HSE06@PBE predicts that h-boron nitride in P6₃/mmc (+2% biaxial strain parallel to (0001), zero out-of-plane strain) has a theoretical minimum direct band gap of 4.659 eV. Experiment gives BN (hexagonal (layered), P63/mmc) a smallest direct gap of 6.42 eV (film, 300 K, photocurrent excitation spectroscopy).
HSE predicts that a sheet of InSbSe3 (on the lattice of BiSbSe3) has a theoretical minimum direct band gap of 1.638 eV.